PBE gives TiTaHfAl9 (Fmm2) an enthalpy of formation of -0.37 eV/atom.
PET-MAD-S 1.6 (machine-learned potential) gives GaAl$_{2}$F$_{9}$ (P$\bar{3}$m1) a lowest zone-centre optic mode frequency (negative when imaginary) of 57.13 cm^-1.
PET-MAD-S 1.6 (machine-learned potential) gives Al2WMo (C2/m) (+1% biaxial strain in the (001) plane) a volume per atom of 15.4 Å³/atom.
GW (G₀W₀@PBE) gives CsRbHfF$_{6}$ (P3m1) (+3% uniaxial strain along [11-20]) a calculated band-gap energy of 10.22 eV.
r2SCAN gives Ca$_{3}$Fe$_{2}$TiO$_{8}$ (P2$_{1}$) a largest local spin magnetic moment μ$_{spin}$ of 4.090 Bohr magnetons.
PBEsol predicts that hexagonal CuSe (at 5 GPa) has a density of states within about 0.4 eV of the Fermi energy of 0.305 states/eV per atom.
MACE-MPA-0 (machine-learned potential) predicts that Sc$_{2}$BiRuO$_{6}$ (R3) has a Voigt–Reuss–Hill shear modulus of 46.25 GPa, a Young's modulus (Voigt–Reuss–Hill average) of 125.4 GPa, a C11 of 209.2 GPa, a C12 of 130.7 GPa, a C13 of 110.8 GPa and a C33 of 185.6 GPa.
LAK predicts that Fe2RuPd2Ni3 (Pmm2) has a magnetic moment per atom of 1.38 μB/atom.
optB88-vdW predicts that Ti3TaSi4 (Pmmm) (-1.2% uniaxial strain along [001]) has a calculated band-gap energy of 0.00 eV.
LDA gives NbW3Se8 (P-6m2) (on the lattice of NbW3S8) (remark: doubtful) a density of states within about 0.4 eV of the Fermi energy of 0.236 states/eV per atom.
HSEsol gives cubic Ba$_{2}$BiTaO$_{6}$ a calculated E$_{g}$^dir of 3.626 eV. Experiment gives Ba2BiTaO6 (R-3) a band gap of 3.2 eV (film, 40 nm, optical absorption).
PBE predicts that LaSb2FeO6 (R3) (remark: doubtful: it includes the strain energy of another functional's geometry) has an enthalpy of formation of -1.65 eV/atom.
LDA+U predicts that CsFeBr$_{4}$ (P4/mmm) has a calculated band-gap energy of 0.70 eV.
PBE gives a sheet of TiSe2 (-2% biaxial strain in its plane) a density of states within about 0.2 eV of the Fermi energy of 0.318 states/eV per atom, an energy relative to the unstrained structure of 7.371 meV per atom and a mean in-plane 2D stress (positive = tensile) of -1.471 N/m.
SevenNet-0 (machine-learned potential) predicts that Ru2CoNiAl4 (R-3m) has a C44 of 42.21 GPa.
PBEsol gives Hg2GaK (F-43m) (remark: doubtful) a volume per atom of 24.7 Å³/atom.